Calculated properties

r²SCAN+D3(BJ) predicts that titanium diselenide (TiSe2) (P6_3mc) (at p = 2 GPa) (remark: doubtful: the average over energy may be far from the value at the Fermi level itself, and can even change the other way) has a near-Fermi-level density of states (DOS, window half-width ≈ 0.2 eV) of 0.276 states/eV per atom.

LDA (VWN) predicts that Au1 In2 Ni2 Pd1 (Cmmm) has a near-Fermi-level density of states (DOS, window half-width ≈ 0.2 eV) of 0.626 states/eV per atom.

mBEEF gives C15 ZrFe2 a near-Fermi-level density of states (DOS, window half-width ≈ 0.2 eV) of 0.615 states/eV per atom, a spin polarization near E_F of -8.26 % and a largest atomic spin magnetic moment of 2.352 Bohr magnetons. When ZrFe2 (Fd-3m) is measured, the ordered moment is 2.11 μB (for Fe, leaving out a diffuse negative magnetisation, at 4.2 K, by polarised neutron diffraction, on a single crystal).

PBEsol predicts that In2 Na1 Ni2 (C2/m) (fixed SrNi2In2 cell) has a near-Fermi-level density of states (DOS, window half-width ≈ 0.2 eV) of 0.596 states/eV per atom, a Voigt–Reuss–Hill shear modulus of 19.55 GPa, a polycrystalline Young's modulus (Hill) of 50.56 GPa, a Poisson's ratio from the Hill-averaged bulk and shear moduli of 0.293, a polycrystalline P-wave velocity of 3.358 km s⁻¹ and a transverse elastic wave velocity in the polycrystal of 1.817 km s⁻¹.

LDA+SOC predicts that silicon carbide (SiC) (P-4m2) has a near-Fermi-level density of states (DOS, window half-width ≈ 0.2 eV) of 0.245 states/eV per atom.

TM gives InGa4P3Bi2 (R3m) a near-Fermi-level density of states (DOS, window half-width ≈ 0.2 eV) of 0.093 states/eV per atom.

HSE06 predicts that Co4 Pb1 Sc5 (P4/mmm) (remark: doubtful: it relaxed to a cell whose proportions differ from the given one's by over 8%) has a near-Fermi-level density of states (DOS, window half-width ≈ 0.2 eV) of 0.284 states/eV per atom, a spin polarization near E_F of 6.92 % and a largest atomic spin magnetic moment of 1.702 Bohr magnetons.

MS-PBEl predicts that Ta2V (I4/mmm) has a near-Fermi-level density of states (DOS, window half-width ≈ 0.2 eV) of 1.508 states/eV per atom and an avg. Fermi velocity v_F of 4.069 10⁵ m/s.